First-principles data

Calculations on a two-dimensional crystal of W₂S₃Se (+1% uniaxial strain along the shortest lattice vector) with hybrid DFT (HSE06) (remark: doubtful) yield an ionisation energy of 5.76 eV.
With DFT (PBEsol), we obtain for Si6Ge5Sn (space group Cm) a calculated bandgap energy of 0.17 eV.
With DFT (PBE), we obtain for Ga₃ScO₆ (space group R3, no. 146) (R3-type order, 39% pairs of dissimilar atoms) (remark: doubtful: it includes the strain energy of another functional's geometry) a total energy with respect to the R3 configuration with 50% unlike-atom pairs of 0.394 meV per atom.
With DFT (PBE), we obtain for wolframite-type ZnWO₄ a volume of 11.4 Å³/atom. When it is measured, the volume is 11.07 Å³/atom (293 K, diffraction).
With rev-vdW-DF2, we obtain for marcasite-type RuSb₂ (space group Pnnm, no. 58) ((001) in-plane biaxial strain of +1%) a lowest zone-centre optic mode frequency (negative when imaginary) of 87.02 cm⁻¹.
With SevenNet-0 (machine-learned potential), we obtain for TiMoCu₂ (space group P4mm, no. 99) (remark: doubtful: it relaxed to a cell whose proportions differ from the given one's by over 8%) a K_0 of 183 GPa.
Calculations on Ti₂TaNbN₄ (space group R3m, no. 160) ((0001) in-plane biaxial strain of -1.6%) with DFT-LDA yield a density of electronic states g(E) within roughly 0.2 eV on either side of the Fermi level of 0.427 states/eV per atom.
With DFT (PBE), we obtain for LiGdOS (space group P4/nmm, no. 129) ((001) in-plane biaxial strain of +1%) a volume of 16.4 Å³/atom.